Calculated properties

Task: estimate the r²SCAN result for ZrTaGa (P4/nmm).
Answer: atomic volume 19.0 Å³ per atom

Task: estimate the r²SCAN result for CuAgPb₂N₂O₂ (Pm).
Answer: atomic volume 17.9 Å³ per atom

Task: estimate the r2SCAN+rVV10+SOC result for BAl₄Sb₅ (Cm).
Answer: atomic volume 26.7 Å³ per atom

Task: estimate the PET-MAD-S 1.6 (machine-learned potential) result for BaPdZn2Ga (Imm2) (at 2 GPa).
Answer: atomic volume 20.7 Å³ per atom

Task: estimate the r²SCAN result for Li2MnSnSe4 (I-4) (-3% biaxial strain in the (001) plane).
Answer: atomic volume 24.9 Å³ per atom

Q: What does r2SCAN+SOC give for YRh₃Al₂ (P6/mmm)?
A: The atomic volume is 16.7 Å³ per atom.

Task: estimate the vdW-DF-cx result for LaAs₂O₄Br (P4/mmm).
Answer: atomic volume 15.6 Å³ per atom

Q: What does GGA-PBEsol give for Hf2Si (I4/mcm)?
A: The atomic volume is 18.2 Å³ per atom.

Task: estimate the GGA-PBEsol result for Cs₂SrZn₂S₄ (C2/m).
Answer: atomic volume 27.0 Å³ per atom

Q: What does LDA give for Rb₂MoCl₄Br₂ (I4/mmm)?
A: The atomic volume is 25.8 Å³ per atom.

Q: What does HISS give for Ba₂Ag (I4/mmm)?
A: The atomic volume is 45.6 Å³ per atom.

Q: What does PET-MAD-S 1.6+D3(BJ) (machine-learned potential) give for MgI2 (R-3m)?
A: The atomic volume is 33.9 Å³ per atom.
In the lab, MgI2 (P-3m1) shows a volume of 34.18 Å³/atom (150 K, diffraction).

Task: estimate the rev-vdW-DF2 result for LaCd₃Al₂ (P6/mmm).
Answer: atomic volume 23.2 Å³ per atom

Task: estimate the r2SCAN+SOC result for SrTiO₃ (strontium titanium trioxide) (R-3).
Answer: atomic volume 13.2 Å³ per atom
In the lab, SrTiO3 (Pm-3m) shows a volume of 11.91 Å³/atom (diffraction).

Task: estimate the HSE06 result for CaRuPtSi₂ (I-4m2).
Answer: atomic volume 16.7 Å³ per atom

Q: What does HISS give for MgPd₅ (Cmmm)?
A: The atomic volume is 15.1 Å³ per atom.

Q: What does HSE06 give for ordered In₀.₈Ga₀.₂N (R-3m)?
A: The atomic volume is 11.8 Å³ per atom.

Q: What does LDA give for Mg2CdZnTe4 (P-4m2) (at 6 GPa)?
A: The atomic volume is 28.0 Å³ per atom.

Task: estimate the r²SCAN result for NaScPb₂O₆ (R3) (-0.5% biaxial strain parallel to (10-10)).
Answer: atomic volume 13.2 Å³ per atom

Q: What does r²SCAN give for Mn₂FeSn (F-43m)?
A: The atomic volume is 14.9 Å³ per atom.

Task: estimate the PET-OMAD-S (machine-learned potential) result for BaZn (Pm-3m).
Answer: atomic volume 31.9 Å³ per atom

Q: What does r²SCAN give for InAl3As2Sb2 (R3m)?
A: The atomic volume is 27.5 Å³ per atom.

Q: What does BEEF-vdW give for Mg₂RhAl₂In (C2/m)?
A: The atomic volume is 18.7 Å³ per atom.

Task: estimate the r²SCAN result for MgGa₃ (I4/mmm).
Answer: atomic volume 17.9 Å³ per atom